Calculated properties

CaAu2Si2, (100) film, about 11 Å thick, with Ni for the outermost Au / DFT (r2SCAN) / computed VBM–CBM gap: 0.00 eV
Rb2N3I (P4/mbm), (100) surface, 9.3 Å film / hybrid DFT (HSE06) / electron affinity χ: 1.16 eV
KHI2 (I4/mcm) / AM05 / hole effective mass (harmonic mean over directions): 0.787 m_e / G_Hill: 4.07 GPa / Hill Young's modulus EH: 10.38 GPa / elastic tensor component C11: 15.28 GPa / elastic tensor component C12: 9.64 GPa / elastic tensor component C13: 3.16 GPa
MnGa₂SbO₈ (Cmmm), In incorporated on the Ga sublattice (In_Ga), 1 in 4 / HISS (remark: doubtful: the cells may differ in a second way, such as a distortion that only some of them made, so their differences needn't come from the stated change) / density of states within about 0.4 eV of the Fermi energy: 0.000 states/eV per atom / highest spin moment of any atom: 2.781 μ_B
Sr4PbS5 (I4/m) / BLYP (remark: doubtful: it includes the strain energy of another functional's geometry) / E_form: -2.05 eV atom⁻¹
Ga₂TeSe (P6₃mc) / HLE16 / me*: 0.21 m_e
TiSn2Pt2Se10 (P3m1), neutral Li interstitial, 45-atom cell, from the pure elements / MACE-MPA-0 (machine-learned potential) (remark: doubtful: it includes the strain energy of another functional's geometry) / E_form: -1.62 eV
Ca₂MgTl₄Al₂ (C2/m) / WC / E_form: -0.20 eV atom⁻¹
Y₃NiAl₃Ge₂ (P6̄2m), (101̄0)-oriented surface, 6.0 Å film / HSE12s / density of states within about 0.2 eV of the Fermi energy: 0.306 states/eV per atom
MoPd₃ (R3̄m), (101̄0)-oriented surface, 7.9 Å film / DFT (PBEsol) / density of states within about 0.2 eV of the Fermi energy: 1.048 states/eV per atom
ZrNb₂VN₄ (Pmm2) / DFT (r2SCAN) / lattice parameter along the a axis: 2.977 Å / b-axis lattice constant: 5.469 Å / cell length c: 5.164 Å
Li₂BaCaP₂ (P3̄m1), neutral P vacancy (V_P), 54-atom cell, from the pure elements / hybrid DFT (HSE06) (remark: doubtful: it includes the strain energy of another functional's geometry) / E_form: 4.20 eV
HgZn₂Te₃ (P3m1), (112̄0)-oriented surface, 4.4 Å film / DFT (r2SCAN) / surface energy per unit area: 0.19 J/m^2
Pd₂AgCu₃ (P4/mmm) / hybrid DFT (HSE06) / computed VBM–CBM gap: 0.00 eV
D019 MoIr₃, (101̄0)-oriented surface, 14.2 Å film / DFT-LDA (remark: doubtful: it includes the strain energy of another functional's geometry) / surface energy per unit area: 3.81 J/m^2
Pd3Ni (I4/mmm), Fe substituting for Ni, 1 in 8 / DFT (PBEsol) / density of states within about 0.4 eV of the Fermi energy: 1.438 states/eV per atom / spin polarization near EF: -38.31 % / net spin magnetic moment per cell: 15.39 μ_B / highest spin moment of any atom: 3.273 μ_B
Ti3Co2Al3 (P-62m), (10-10) surface, 17.4 Å film / DFT (PBEsol) / surface energy per unit area: 2.55 J/m^2
InSb-IV (Cmcm) / MACE-MPA-0 (machine-learned potential) (remark: doubtful: it relaxed to a cell whose proportions differ from the given one's by over 8%) / atomic volume: 29.4 Å3/atom [experimental value: InSb (F-43m): volume = 34.12 Å³/atom (diffraction)]
Rh₈Ni (I4/mmm), (110)-oriented surface, 5.6 Å film / hybrid DFT (HSE06) (remark: doubtful: it includes the strain energy of another functional's geometry) / surface energy per unit area: 2.44 J/m^2
Y₅ScAl₄ (P4/mmm) / PET-MAD-S 1.6 (machine-learned potential) / atomic volume: 24.7 Å3/atom
UB2C (Pmma), neutral B-on-C antisite, 32-atom cell / DFT (PBEsol) / mean radial displacement of the defect's first coordination shell (positive outward): 0.067 Å / maximum host-atom displacement: 0.068 Å
W2SeTe3 (P-6m2), neutral Se-on-Te antisite (site 2 of 3), 48-atom cell / hybrid DFT (HSE06) / computed maximum gap around the Fermi energy: 0.460 eV / computed electronic gap between occupied and empty levels: 0.460 eV
Y₂Co₂Zn (P4/mbm), Al incorporated on the Zn sublattice (Al_Zn), 1 in 6 / DFT (PBEsol) / density of states within about 0.4 eV of the Fermi energy: 0.937 states/eV per atom / spin polarization near EF: -1.31 % / net spin magnetic moment per cell: 0.531 μ_B / highest spin moment of any atom: 0.285 μ_B
MgCuP (P6₃mc), (112̄0)-oriented surface, 3.9 Å film / HSE12s / ionisation energy: 4.47 eV
SnCoGe (F-43m) / DFT (PBEsol) / density of states within about 0.2 eV of the Fermi energy: 0.529 states/eV per atom / average Fermi velocity: 5.617 10⁵ m/s / G_Hill: 34.95 GPa / Hill Young's modulus EH: 95.64 GPa / elastic tensor component C11: 183.8 GPa / elastic tensor component C12: 89.48 GPa
MgY₂SiO₆ (R3̄), neutral Si vacancy (V_Si), 40-atom cell / r2SCAN+D3(BJ) / net spin magnetic moment per cell: 4 μ_B / highest spin moment of any atom: 0.536 μ_B
ZrPtIn5 (P4/mmm), neutral In interstitial, 28-atom cell / DFT (PBEsol) / density of states within about 0.4 eV of the Fermi energy: 0.486 states/eV per atom
Ca₂IrPd₃Sn₄ (P4̄m2), Pb incorporated on the Sn sublattice (Pb_Sn) (site 1 of 3), 1 in 16 / DFT (PBEsol) / density of states within about 0.4 eV of the Fermi energy: 0.462 states/eV per atom
Sn₂Te₅ (C2/m), (010)-oriented surface, 10.7 Å film / hybrid DFT (HSE06) / electron affinity χ: 3.92 eV
Co₂N (Pnnm) / PBEsol+DMFT / maximum PM-phase persistent d-shell moment: 0.279 μ_B / largest instantaneous d-shell magnetic moment: 1.542 μ_B / QP mass enhancement: 1.619
Sc5Al3N8 (P-4), neutral O interstitial, 32-atom cell / hybrid DFT (HSE06) / computed maximum gap around the Fermi energy: 3.664 eV / computed electronic gap between occupied and empty levels: 3.664 eV
InBiSe₂ (R3̄m), (101̄0)-oriented surface, 8.5 Å film / HISS+SOC / computed VBM–CBM gap: 0.00 eV